First-principles data

GGA-PBEsol gives Gd4PSnTe2 (space group P2/m, no. 10) an electronic DOS in a window of about ±0.2 eV centered on the Fermi energy of 0.861 states/eV per atom, a spin polarisation near the Fermi level of -60.84 % and a largest single-site spin moment (m_max) of 6.905 μB.

PET-OMAD-S (machine-learned potential) gives Ca4NiSe6 (space group R-3c, no. 167) (remark: without LO-TO splitting) a maximum zone-center phonon frequency (no LO-TO splitting) of 236 cm⁻¹.

PBEsol+DMFT gives Ti2FeIr2CuGa2 (space group P-4m2) a highest long-lived on-site d-electron moment in the paramagnetic (PM) phase of 1.031 μB, a maximum instantaneous local moment of a d shell of 1.918 μB and an effective mass enhancement of 2.129.

GGA-PBEsol predicts that Hf2NbO8Ti (space group Cm, no. 8) (under uniaxial strain of -1.2% in the [001] direction) has an atomic volume of 12.9 Å³/atom.

GGA-PBEsol predicts that Nb2O7Sr2 (space group Cmc21, no. 36) (under uniaxial strain of -1.6% in the [001] direction) (remark: doubtful) has a hole effective mass (harmonic mean over directions) of 2.541 mₑ.

vdW-DF-cx gives Al4Cu2W3 (space group C2/m, no. 12) a calculated energy band gap of 0.00 eV.

HSE predicts that Al7P6Sb (space group Cm) (-0.75% uniaxial strain along [010]) has a calculated energy band gap of 1.13 eV.

r²SCAN gives CuNi2Pb (space group Fm-3m, no. 225) an enthalpy of formation of 0.19 eV/atom.

GGA-PBEsol gives ordered Ti0.5Zr0.5O2 (space group C2/m, no. 12) (under uniaxial strain of +1.5% in the [001] direction) an atomic volume of 13.3 Å³/atom.

GGA-PBEsol gives Ag3PtSc4 (space group P4/mmm, no. 123) (remark: without LO-TO splitting) a maximum zone-center phonon frequency (no LO-TO splitting) of 249 cm⁻¹.

B3LYP gives quadruple perovskite Bi2CdCl12Cs4 a calculated energy band gap of 4.28 eV. When it is measured, the optical gap is 3.2 eV (powder, diffuse reflectance).

r²SCAN gives CTa2Zr (space group Cmmm, no. 65) a calculated energy band gap of 0.00 eV.

PET-OMAD-S+D3(BJ) (machine-learned potential) predicts that CS2 (space group Cmce, no. 64) (at a pressure of 2 GPa) (remark: doubtful: it relaxed to a cell whose proportions differ from the given one's by over 8%) has an atomic volume of 19.6 Å³/atom.

rSCAN gives ReS2Te2W (space group P-3m1, no. 164) an electronic DOS in a window of about ±0.4 eV centered on the Fermi energy of 0.373 states/eV per atom.

r²SCAN+rVV10 predicts that As4BiSb3Te4 (space group Cm, no. 8) (remark: doubtful: it includes the strain energy of another functional's geometry) has an enthalpy of formation of 0.02 eV/atom.

DD-r²SCANH gives C8H32N4O16P4 (space group I-4, no. 82) (at a pressure of 1 GPa) a calculated minimum direct energy gap of 10.20 eV.

r²SCAN predicts that ordered Cu2ZrTe2.5S0.5 (space group Cm, no. 8) has an enthalpy of formation of -0.69 eV/atom.

PBEsol+DMFT predicts that AgAl5BaNi (space group C2/m, no. 12) has a highest long-lived on-site d-electron moment in the paramagnetic (PM) phase of 0.000 μB, a maximum instantaneous local moment of a d shell of 0.941 μB and an effective mass enhancement of 1.035.

SevenNet-0 (machine-learned potential) gives ordered Mg0.8Zn0.2S0.8Se0.2 (space group R3m, no. 160) a Hill-averaged shear modulus GH of 22.51 GPa, a Young's modulus E in the Hill approximation of 59.22 GPa, a c11 of 89.71 GPa, a c12 of 38.12 GPa, a c13 of 32.56 GPa and a c33 of 95.74 GPa.

PET-OMat-S (machine-learned potential) gives As2GePb (space group I-42d, no. 122) (remark: doubtful: it relaxed to a cell whose proportions differ from the given one's by over 8%; without LO-TO splitting) a maximum zone-center phonon frequency (no LO-TO splitting) of 253 cm⁻¹.

GGA-PBEsol gives MnPd4Ag (space group P-1) an atomic volume of 14.7 Å³/atom.

MACE-MPA-0 (machine-learned potential) predicts that Ru2Ta2C3 (space group C2/m) has an enthalpy of formation of -0.16 eV/atom.

r²SCAN-L predicts that N2PbTi4Zn (space group P-6m2, no. 187) ((0001) plane strained biaxially by +1.6%, remaining dimensions unchanged) has an electronic DOS in a window of about ±0.2 eV centered on the Fermi energy of 0.618 states/eV per atom.

SevenNet-l3i5 (machine-learned potential) predicts that BaPbAl4O8 (space group Pm) has an atomic volume of 15.1 Å³/atom.